Simulation summary

With DFT-PBEsol, we obtain for paraelectric caesium dihydrogen phosphate a volume per atom of 14 Å3/atom. When CsH2PO4 (P21/m) is measured, the volume is 14.67 Å³/atom (diffraction).
With rigid-ion Morse (force field), we obtain for orthorhombic magnesium metasilicate perovskite (ε_[100] = -0.75%, uniaxial) a volume per atom of 9 Å3/atom. When unstrained MgSiO3 (Pnma) is measured, the volume is 8.13 Å³/atom (diffraction).
Calculations on zinc-blende germanium carbide (space group No. 216) (ε_biax = -2.25% in the (110) plane) with PET-OMAD-S (machine-learned potential) yield a volume per atom of 11 Å3/atom.
Calculations on tetragonal CoNiCuAl (space group No. 99) with DFT-PBEsol yield a volume per atom of 11 Å3/atom.
With DFT-PBEsol, we obtain for Ag3Sb (space group Pmmn) (+1% biaxial strain in the (010) plane) a volume per atom of 19 Å3/atom. Measurements on unstrained Ag3Sb (Pmmn) find a volume of 19.03 Å³/atom (diffraction).
Calculations on monoclinic CdZn3STe3 (space group No. 6) (ε_biax = -1% in the (001) plane) with Stillinger-Weber (force field) yield a volume per atom of 27 Å3/atom.
With GFN1-xTB (tight binding), we obtain for Ge2Si (space group P3m1) a volume per atom of 23 Å3/atom.
With rigid-ion Morse (force field), we obtain for rhombohedral magnesium titanium trioxide (space group No. 167) (at 6 gigapascals) a volume per atom of 10 Å3/atom. In experiments on MgTiO3 (R-3) at ambient pressure, the volume is 10.25 Å³/atom (diffraction).
Calculations on orthorhombic Si2GeSn (space group No. 51) (ε_[100] = -0.8%, uniaxial) with GFN1-xTB (tight binding) yield a volume per atom of 25 Å3/atom.
Calculations on trigonal ZnCd5Te6 (space group No. 157) (ε_biax = -1% in the (0001) plane) with Stillinger-Weber (force field) yield a volume per atom of 33 Å3/atom.
Calculations on tetragonal chromous oxide (space group No. 131) (ε_biax = -1.6% in the (001) plane) with SCAN yield a volume per atom of 11 Å3/atom.
Calculations on tetragonal elemental tantalum (space group No. 136) with DFT-PBE yield a volume per atom of 19 Å3/atom. In the lab, Ta (P-421m) shows a volume of 18.41 Å³/atom (diffraction).